GGA-PBEsol predicts that BaZrN2 in R-3m (-1.6% biaxial strain in the (10-10) plane) has a V/N of 15.2 Å³ per atom.
Experimentally, ZnS (4-layer polytype, P63mc) has a volume of 19.81 Å³/atom (diffraction). PET-OMat-S (machine-learned potential) gives 9R-ZnS in R3m a V/N of 20.2 Å³ per atom.
r²SCAN gives ZrTi₂C in Cmmm a V/N of 16.0 Å³ per atom.
r²SCAN predicts that PtAl₅ in P-3m1 has a V/N of 15.7 Å³ per atom.
r²SCAN predicts that CoIr3 in I4/mmm (remark: doubtful) has a V/N of 13.6 Å³ per atom.
optB86b-vdW predicts that Ca₂C in Fm-3m has a V/N of 20.1 Å³ per atom.
r2SCAN-L predicts that BaRu₂SbP in I4mm has a V/N of 22.6 Å³ per atom.
AM05 gives SrPd₄O₈ in R-3m (+1.5% biaxial strain in the (0001) plane) a V/N of 15.1 Å³ per atom.
GGA-PBEsol gives Rb₂MgGeS₄ in I-42m a V/N of 25.1 Å³ per atom.
r²SCAN gives SiGe4C3 in I-42m a V/N of 14.1 Å³ per atom.
r²SCAN predicts that LaRuPbSi in P2₁/m has a V/N of 22.4 Å³ per atom.
GGA-PBEsol gives Ni₆InGaN in P4₂/mmc a V/N of 11.2 Å³ per atom.
r²SCAN gives Hf₄CoGa₃ in Pmm2 a V/N of 17.7 Å³ per atom.
GGA-PBEsol predicts that LuGaSn2 in P4/nmm has a V/N of 22.2 Å³ per atom.
GGA-PBEsol predicts that ullmannite-type IrBiSe (-1.6% uniaxial strain along [111]) has a V/N of 20.7 Å³ per atom.
Measurements on Sr2FeWO6 (P21/c) find a volume of 12.57 Å³/atom (diffraction). GGA-PBEsol predicts that Sr2FeWO6 in Fm-3m has a V/N of 12.3 Å³ per atom.